Calculated properties

According to DFT-HSE06, KNa4Cl5 (Immm) has a calculated minimum direct band gap of 6.295 eV.
At the DFT-r2SCAN level, ZnTe (P4_2/mnm, No. 136) (+1.5% shear strain between [110] and [001]) shows a calculated minimum direct band gap of 1.901 eV. Experimentally, unstrained ZnTe (cubic, F-43m) has a band gap of 2.26 eV (300 K).
According to DFT-HSE06, Hg3Pb2S2Te3 (Cm, No. 8) has a calculated minimum direct band gap of 1.314 eV.
At the M06-SX level, Ca3MoO6 (C2/m, No. 12) shows a calculated minimum direct band gap of 4.332 eV.
According to DFT-HSE06, SrTa4O11 (P6322) (+2% uniaxial strain along [1-100]) has a calculated minimum direct band gap of 5.221 eV.
According to DFT-HSE06, CaSiBr6 (R-3, No. 148) has a calculated minimum direct band gap of 3.315 eV.
According to rMGGAC, chalcopyrite AgGaSe2 (I-42d, No. 122) (at 4 GPa) (remark: doubtful: the run may have ended in a false, metastable or unconverged electronic or spin state) has a calculated minimum direct band gap of 1.664 eV. Experimentally, AgGaSe2 (I-42d) at ambient pressure has a band gap of 1.7 eV (optical absorption edge).
At the DFT (LDA) level, NiCdF6 (R-3, No. 148) (+2% uniaxial strain along [0001]) shows a calculated minimum direct band gap of 1.324 eV.
According to DFT-HSE06, orthorhombic perovskite YScO3 (-3% uniaxial strain along [001]) has a calculated minimum direct band gap of 6.397 eV and a 50th-percentile optical transition energy of 10.36 eV.
According to HSEsol, chalcopyrite AgGaS2 (I-42d, No. 122) (+2% uniaxial strain along [100]) has a calculated minimum direct band gap of 2.131 eV. In experiments on unstrained AgGaS2 (I-42d), the band gap is 2.75 eV (298 K).
According to HSE06+D3, Kr (P6_3/mmc, No. 194) has a calculated minimum direct band gap of 8.647 eV, a polycrystalline shear modulus in the Voigt-Reuss-Hill approximation of 0.95 GPa, a Hill-averaged Young's modulus of 2.41 GPa, a structural energy difference ΔE relative to the fcc phase of 0.44 meV atom⁻¹ and a ν_VRH of 0.265. As measured, Kr (Fm-3m) has a band gap of 11.6 eV (exciton series limit in absorption and reflection).
According to TPSSh, KPtO6I (P312, No. 149) has a calculated minimum direct band gap of 3.233 eV.
According to DD-RSH-CAM, 6H-SiC (P6_3mc, No. 186) (+5.4% shear strain between [11-20] and [1-100]) has a calculated minimum direct band gap of 4.189 eV. In experiments on unstrained SiC (3C, F-43m), the smallest direct gap is 6.0 eV (298 K).
At the mBJ level, CsAs4N3O6 (P6/mmm) (+1.8% shear strain between [1-100] and [11-20]) shows a calculated minimum direct band gap of 4.186 eV.
According to B3PW91, HfTi2SnS8 (P3m1, No. 156) (at 1 GPa) has a calculated minimum direct band gap of 1.694 eV.
At the evGW0@r²SCAN level, In3Ga4AlAs8 (Pm, No. 6) shows a calculated minimum direct band gap of 0.796 eV.